Calculated properties

## triclinic VCr3Se3S3 [#1]
r2SCAN+rVV10 results
remark: not the ground state
total magnetic moment per atom: 1.10 μB per atom

## orthorhombic Sc3VO4Cl4 [#42]
MACE-MPA-0+D3(BJ) (machine-learned potential) results
remark: without LO-TO splitting
highest-frequency Γ mode without LO–TO splitting: 631 cm⁻¹

## tetragonal Ag2Au [#139], (001) in-plane biaxial strain of +1%
HSEsol+SOC results
mean atomic volume: 16.8 Å^3/atom

## hexagonal LiIr [#187]
HSE06 results
N(E) within ~0.2 eV of EF: 0.440 states/eV per atom

## rhombohedral BaTiO3 [R3m], at 5 GPa
AM05 results
mean atomic volume: 12.4 Å^3/atom
expt.: BaTiO3 (R3m) at ambient pressure: volume 12.83 Å³/atom (diffraction)

## orthorhombic Ba2Cu3S5 [#65], (001) in-plane biaxial strain of +3%
PBEsol results
remark: without LO-TO splitting
highest-frequency Γ mode without LO–TO splitting: 336 cm⁻¹

## Ni3S [Cmcm], +4.5% biaxial strain in the (001) plane, other dimensions held
r²SCAN results
theoretical band-gap energy: 0.00 eV

## monoclinic NaLiCdO2 [#12], (001) in-plane biaxial strain of +0.75%
HSE06 results
minimum optical phonon frequency ω_min at the Γ point (imaginary modes negative): 52.47 cm⁻¹